According to DFT (PBEsol), Si2CGe (P3m1) has a density of electronic states g(E) within roughly 0.4 eV on either side of the Fermi level of 0.196 states/eV per atom.
In the lab, AgI (P63mc) shows a band gap of 2.8 eV (wurtzite, 300 K). According to DFT (LDA), beta-AgI (P63mc) has a calculated minimum direct energy gap of 1.088 eV.
At the HSE06@PBE level, CdAlS2Cl (P2/m) (at a pressure of 4.5 GPa) shows a calculated minimum direct energy gap of 2.732 eV.
According to MACE-MPA-0 (machine-learned potential), L12 AlPt3 has an incompressibility of 234 GPa.
According to PBE+U, SrCaTi2O6 (Cmmm) has a mean atomic volume of 12.0 Å³ per atom.
At the PET-OMAD-S (machine-learned potential) level, a 2D sheet of MoSSe (biaxial in-plane strain ε = -2%) shows a strain energy per atom of 11.74 meV atom⁻¹ and an average in-plane stress (tensile positive) of -3.336 N/m.
According to DFT (PBE), BaK3 (Fm-3m) has a density of electronic states g(E) within roughly 0.2 eV on either side of the Fermi level of 1.191 states/eV per atom.
At the DFT (PBEsol) level, TiVO4 (P-421m) (-1% uniaxial strain along [110]) shows a mean atomic volume of 9.9 Å³ per atom.
According to PET-OMat-S+D3(BJ) (machine-learned potential), InGaSeS (P3m1) (at 1 GPa) has a mean atomic volume of 24.6 Å³ per atom.
At the PET-OMAD-S (machine-learned potential) level, CsLaAsCl (R3m) shows a softest optical mode frequency at q = 0 (negative if unstable) of 48.31 cm⁻¹.
At the PBE+U level, Li2Mn3O6 (P-1) shows a unit cell dimension a of 5.057 Å, a b-axis length of 5.077 Å and a unit cell dimension c of 5.263 Å.
In the lab, unstrained RbBr (Fm-3m) shows a volume of 40.65 Å³/atom (diffraction). According to SevenNet-l3i5+D3(BJ) (machine-learned potential), CsCl-type RbBr (Pm-3m) (uniaxial [110] strain of +2.25%) has a mean atomic volume of 35.2 Å³ per atom.